Simulation summary

- Sc6AsPS4 in #12: r2SCAN meta-GGA electronic DOS in a window of about ±0.4 eV centered on the Fermi energy 0.438 states/eV per atom, Γ-point frequency of the computational cell's topmost phonon branch 340.4 1/cm, mixing energy relative to Sc3AsS2 and Sc3PS2 in the P-3m1 structure 1.196 meV per atom
- orthorhombic MgSiN2, +2.25% (100) biaxial strain, out-of-plane dimension fixed: DFT (PBEsol) total (electronic + ionic) dielectric constant 9.5; vs measured: unstrained MgSiN2 (Pna21): static permittivity 10 (powder)
- Fr2AgBiBr2Cl4 in #139: DFT (PBEsol) calculated minimum direct energy gap 2.528 eV
- KBaHgSb in #216: DFT (PBEsol) lowest optical-branch frequency at the BZ center (negative for an imaginary mode) 44.50 1/cm, birefringence n∥ − n⊥ relative to the optic axis 0.000
- Mg2YN in #166: r2SCAN meta-GGA ΔEf -0.37 eV atom⁻¹
- Sn7Ge4Si in #156: HSE12s electronic DOS in a window of about ±0.4 eV centered on the Fermi energy 0.067 states/eV per atom
- In4GaSb5 in Imm2: DFT (PBEsol) lowest optical-branch frequency at the BZ center (negative for an imaginary mode) 35.00 1/cm, average κL at 300 K 8.704 W/m·K, mean κ_lat of the monoisotopic crystal at T = 300 K 8.744 W/m·K
- Nb10CoRh in #12, -1.5% (100) biaxial strain: PET-OMat-S (machine-learned potential) mean atomic volume 17.1 Å3/atom
- Ta3NbCo4Si4 in #215: SevenNet-0 (machine-learned potential) incompressibility 210 GPa
- BiInS3 in P21/m, -1.6% biaxial strain in the (010) plane: r2SCAN meta-GGA (remark: doubtful: two programs disagree under PBEsol) cell parameter along the c axis 9.873 Å
- Sc2SSe2 in #12: r2SCAN+D3(BJ) (remark: doubtful) effective mass of electrons 0.42 m_e
- CsRbH4P2 in #6: r2SCAN meta-GGA average distance from the P site to its 2 nearest neighbors 1.427 Å